First-principles data

Calculations on PtPdCo3Ni (R3m) with DFT-PBEsol yield a D(E) averaged from about 0.4 eV below to about 0.4 eV above EF of 1.340 states/eV per atom, a spin polarisation near the Fermi level of -74.86 %, a shear modulus (VRH average) of 86.14 GPa, an E_VRH of 229.7 GPa, a highest zone-center phonon frequency of the computed cell of 398.6 1/cm and a largest on-site spin moment of 1.850 μB.
Calculations on In2Ga3P2As3 (Imm2) with DFT (LDA) yield a volume per atom of 23.2 Å^3/atom.
Calculations on ordered SnMoS0.5Se3.5 (P3m1) (on the lattice of Ti2Mo2SSe7) with rVV10 yield a frequency of the lowest Γ-point optical mode (negative values denote imaginary frequencies) of 13.99 1/cm.
With WC, we obtain for LaYCdZn (P4mm) an enthalpy of formation of -0.34 eV per atom.
With DFT-r2SCAN, we obtain for MoRhCu4 (F-43m) a density of 10.16 g/cm3, a mean nearest-neighbour distance of 2.490 Å, an a-axis length of 6.665 Å and an average Mo-site bond length (16 nearest neighbors) of 2.794 Å.
With GFN1-xTB (tight binding), we obtain for ZrS3 (P21/m) (+1.5% uniaxial strain along [010]) (remark: doubtful: it relaxed to a cell whose proportions differ from the given one's by over 8%) an E(ε) − E(0) of 1.122 meV per atom and a uniaxial stress (+ tensile, − compressive) of 1.276 GPa.
Calculations on La2CrNiO6 (R-3) with DFT-r2SCAN (remark: doubtful: the run may have ended in a false, metastable or unconverged electronic or spin state) yield a D(E) averaged from about 0.2 eV below to about 0.2 eV above EF of 0.529 states/eV per atom and a spin polarisation near the Fermi level of 100 %.
Calculations on V4InC2As (P-6m2) with HSE12s yield a theoretical Eg of 0.00 eV.
Calculations on yttrium borate (P21/m) with DFT-HSE06 yield a theoretical Eg of 6.17 eV.
With DFT-r2SCAN, we obtain for beta-tin (+1.5% uniaxial strain along [110]) an average transverse strain of -0.471 %.
Calculations on Rb2CdCl4 (I4/mmm) with DFT-r2SCAN (remark: without LO-TO splitting) yield an ω_max(Γ) of 254 1/cm.
With DFT-HSE06, we obtain for nickel monoboride (Pnma) (remark: doubtful: it includes the strain energy of another functional's geometry) an enthalpy of formation of -0.22 eV per atom. In the lab, NiB (Cmcm) shows a formation enthalpy of -46 kJ/mol (quoted from thermochemical reference data).
Calculations on Au2Al3 (P-3m1) with DFT-HSE06 (remark: without LO-TO splitting) yield an ω_max(Γ) of 287 1/cm.
Calculations on YP2 (P6/mmm) with DFT-r2SCAN yield a volume per atom of 18.7 Å^3/atom.
With DFT-PBEsol, we obtain for MgAlIn2 (I-4m2) (+3% biaxial strain in the (001) plane) a D(E) averaged from about 0.2 eV below to about 0.2 eV above EF of 0.405 states/eV per atom, an average electron speed at the Fermi level of 12.18 10⁵ m/s and an average in-plane normal stress (+ tensile, − compressive) of 0.848 GPa.
With DFT-PBEsol, we obtain for HfIn (P4/nmm) a volume per atom of 22.0 Å^3/atom.